With MS-PBEl, we obtain for rhombohedral YScIn<sub>2</sub>N<sub>4</sub> (No. 160) (-2% axial strain in the [0001] direction) a calculated E<sub>g</sub>^dir of 1.742 eV.
Calculations on tetragonal Ta<sub>3</sub>In (No. 123) with DFT-PBEsol yield an elastic stiffness coefficient c<sub>13</sub> of 127.5 GPa, an elastic stiffness coefficient c<sub>33</sub> of 217.0 GPa, an elastic stiffness coefficient c<sub>44</sub> of 103.6 GPa, a Hill-averaged Poisson ratio of 0.296, an isotropic aggregate V<sub>P</sub> of 4.319 km s⁻¹ and an aggregate shear-wave velocity V<sub>S</sub> of 2.323 km s⁻¹.
With AM05, we obtain for Y2Te3 (R-3c) (remark: doubtful: it includes the strain energy of another functional's geometry) a ΔE<sub>f</sub> of -1.3 eV per atom.
Calculations on monoclinic Sn<sub>3</sub>Si<sub>4</sub>Ge<sub>2</sub>C<sub>3</sub> (No. 8) with DFT-PBEsol yield a B<sub>0</sub> of 99 GPa.
With DFT (LDA), we obtain for tetragonal HfIr (No. 123) a density of states N(E) averaged over approximately E<sub>F</sub> ± 0.2 eV of 0.775 states/eV per atom and an average v<sub>F</sub> of 5.043 10⁵ m/s.
With DFT-PBEsol, we obtain for trigonal Sn<sub>2</sub>Ge<sub>5</sub>Si (No. 156) (remark: without LO-TO splitting) a highest phonon wavenumber at q = 0 (without LO–TO splitting) of 372 cm^-1.
Calculations on orthorhombic RuAl<sub>3</sub> (No. 63) with DFT-PBEsol yield a density of states N(E) averaged over approximately E<sub>F</sub> ± 0.2 eV of 0.373 states/eV per atom.
With DFT-PBEsol, we obtain for tetragonal lithium aluminum disulfide (No. 115) a lowest ω<sub>opt</sub>(Γ) (< 0 if imaginary) of 136.1 cm^-1, a one-third of the trace of the high-frequency dielectric tensor of 4.410, a directionally averaged long-wavelength refractive index of 2.100 and a birefringence Δn (n<sub>e</sub> − n<sub>o</sub>) of -0.091.
Calculations on cubic MnPd<sub>7</sub> (No. 225) (same cell size and shape as MnFe<sub>7</sub>) with DFT-HSE06 yield a magnetization M of 0.9 μ_B/atom.
With DFT-r2SCAN, we obtain for rocksalt calcium selenide (No. 225) (+1.5% axial strain in the [111] direction) a volume of 26 Å³ per atom.
Calculations on tetragonal YNiHgGe<sub>2</sub> (No. 119) (same cell size and shape as YNiHgSi<sub>2</sub>) with LDA (VWN) yield a density of states N(E) averaged over approximately E<sub>F</sub> ± 0.2 eV of 0.249 states/eV per atom.
Calculations on tetragonal CdBeSe<sub>2</sub> (No. 122) with DFT (LDA) yield a conduction-band effective mass of 0.16 m₀.
With DFT-HSE06, we obtain for cubic yttrium niobate (No. 216) a calculated E<sub>g</sub>^dir of 6.122 eV. In experiments on YNbO4 (C2/c), the optical gap is 4.4 eV (at an unstated temperature, from Tauc plots of transmittance, on a single crystal).
With SevenNet-0 (machine-learned potential), we obtain for cubic VMn<sub>3</sub> (No. 221) a lowest ω<sub>opt</sub>(Γ) (< 0 if imaginary) of 153.7 cm^-1.
Calculations on scheelite-type yttrium orthovanadate (-2% axial strain in the [001] direction) with DFT-r2SCAN (remark: without LO-TO splitting) yield a highest phonon wavenumber at q = 0 (without LO–TO splitting) of 850 cm^-1. When unstrained YVO4 (I41/a) is measured, the highest zone-centre phonon is 829.4 cm⁻¹ (Raman scattering).
With DFT-r2SCAN, we obtain for cubic Ba<sub>3</sub>Y (No. 225) an electron-phonon mass enhancement parameter λ of 0.367 and an electronic mean free path ℓ at 300 K of 5.598 nm.